optB88-vdW gives PbAlSiH (P3m1) an atomic volume of 19 Å3/atom.
PBE0@PBE predicts that SnSSe (P3m1) (uniaxial ε_[11̄00] = +2.4%, ε_⊥ = 0) has a calculated electronic band gap of 1.9 eV. As measured, SnSSe (alloy, P-3m1) has a band gap of 1.59 eV (nanostructure, diffuse reflectance).
PET-OMAD-S (machine-learned potential) gives Al₃Ti₂C₄ (P6₃/mmc) a softest optical mode frequency at q = 0 (negative if unstable) of 88.04 cm^-1.
DFT-PBEsol gives ordered Hf₀.₇₅Ti₀.₂₅W₂ (R3m) (uniaxially strained by -0.8% along [0001]) an atomic volume of 18 Å3/atom.